CsAuS2 (space group P4/mbm), on the lattice of RbAuS2 / HSE06 / calculated direct band gap: 2.444 eV
Ga2NAs (space group P-4m2), +3% shear strain between [110] and [001] / SCAN0 / calculated direct band gap: 1.391 eV
ordered Mg0.5Zn0.5O (space group P4/mmm) / r²SCAN0 / calculated direct band gap: 5.914 eV [lab value: Mg0.5Zn0.5O (alloy, P63mc): band gap 4.5 eV (film)]
SrLa2S2F4 (space group I4/mmm) / evGW@r²SCAN / calculated direct band gap: 4.397 eV
ordered Ge0.3Si0.7 (space group Imm2), on the lattice of Sn3Si7 / LDA / calculated direct band gap: 0.559 eV
Ba4BiAs3O10 (space group P1), on the lattice of Ba4BiSb3O10 / HSE06 / calculated direct band gap: 3.556 eV
LaTaO4 (space group I4_1/a), +3.6% biaxial strain in the (001) plane / r²SCANh+SOC / calculated direct band gap: 6.135 eV / strain energy: 26.77 meV/atom / average in-plane stress (tensile positive): 7.819 GPa
NaI2 (space group C2/m) / HSE06 / calculated direct band gap: 2.939 eV
Ag3AuTeSe (space group R3), +0.8% biaxial strain in the (0001) plane / HSE06 / calculated direct band gap: 1.513 eV / strain energy: 0.801 meV/atom / average in-plane stress (tensile positive): 0.628 GPa
MgGeN2 (space group I-42d) / vdW-DF / calculated direct band gap: 2.227 eV [lab value: MgGeN2 (Pna21): band gap 4.28 eV (film, optical transmittance)]
H2SO4 (space group C2/c), at 6 GPa / HSE06+D3(BJ) / calculated direct band gap: 9.451 eV
AlGa3P4 (space group P3m1), +3.6% shear strain between [0001] and [1-100] / r²SCAN0 / calculated direct band gap: 3.169 eV
Hg3SSe2 (space group C2/c) / r²SCAN+rVV10 / calculated direct band gap: 1.424 eV
K4IClBr2 (space group I-4), +0.75% biaxial strain in the (001) plane / GW (G0W0 from r²SCAN) / calculated direct band gap: 6.831 eV
CdPb5S2Se4 (space group P1), on the lattice of CdHg5S2Se4 / r²SCAN / calculated direct band gap: 0.814 eV
La3TaO7 (space group Cmcm), on the lattice of Y3TaO7 / PBEsol / calculated direct band gap: 3.772 eV [lab value: unstrained La3TaO7 (orthorhombic weberite, Cmcm): band gap 4.6 eV]